Task: estimate the SevenNet-0 (machine-learned potential) result for K3HF2 (Immm).
Answer: volume 20.8 Å³/atom

Task: estimate the WC result for LaNaO2 (R-3m).
Answer: volume 19.8 Å³/atom

Task: estimate the r2SCAN+SOC result for MoSi2Ta2Zr (Fmm2).
Answer: volume 16.3 Å³/atom

Q: What does r2SCAN+rVV10 give for VS2 (R3m) (-2.4% uniaxial strain along [1-100])?
A: The volume is 17.4 Å³/atom.

Task: estimate the hybrid DFT (HSE06) result for AlIn3Se4 (Pm-3m).
Answer: volume 23.9 Å³/atom

Q: What does hybrid DFT (HSE06) give for AsTe2 (P-3m1)?
A: The volume is 27.3 Å³/atom.

Experimentally, unstrained BMg3N3 (P63/mmc) has a volume of 12.46 Å³/atom (diffraction).
Q: What does rMS-RPBEl give for BMg3N3 (P4/mmm) (+3% biaxial strain in the (001) plane)?
A: The volume is 11.6 Å³/atom.

Q: What does PET-OMat-S (machine-learned potential) give for Co2MgMn (P4/mmm) (-2.25% biaxial strain in the (001) plane)?
A: The volume is 12.3 Å³/atom.

Q: What does DFT (PBEsol) give for AlAu4Ti (Cmmm)?
A: The volume is 16.2 Å³/atom.

Task: estimate the DFT-LDA result for NiSiZr (P6_3mc).
Answer: volume 14.6 Å³/atom

Task: estimate the DFT (PBEsol) result for ordered Mg0.75Hg0.25Te (P-43m) (at 2 GPa).
Answer: volume 32.0 Å³/atom

Q: What does hybrid DFT (HSE06) give for Zr4Mo4Al3Ga (Amm2) (+2.4% biaxial strain in the (001) plane)?
A: The volume is 18.6 Å³/atom.